Formula; Symmetry; Case; Theory; Remark; Result; experiment
tetragonal GeBiGaSe₄; #119; -; PET-OMat-S (machine-learned potential); without LO-TO splitting; ω_max(Γ) 170 cm-1; -
rhombohedral Ta₆Cr₇; #166; -; DFT (PBE); -; "volumetric mass density 12.53 g/cm3; average nearest-neighbor distance 2.591 Å; lattice parameter a 4.907 Å; c-axis length 27.65 Å; Ta-site bond distance averaged over the first neighbor shell 2.935 Å"; -
L12 MnPt₃; -; ferromagnetic (001) sheets with alternating magnetization; DFT (PBE); -; magnetic moment 0.00 μ_B/atom; MnPt3 (Pm-3m): saturation moment per atom 1.01 μB
NaCl; -; at 1 GPa; GW (G₀W₀@PBE); -; calculated E_gap 8.28 eV; NaCl (NaCl structure, Fm-3m) at ambient pressure: band gap 8.6 eV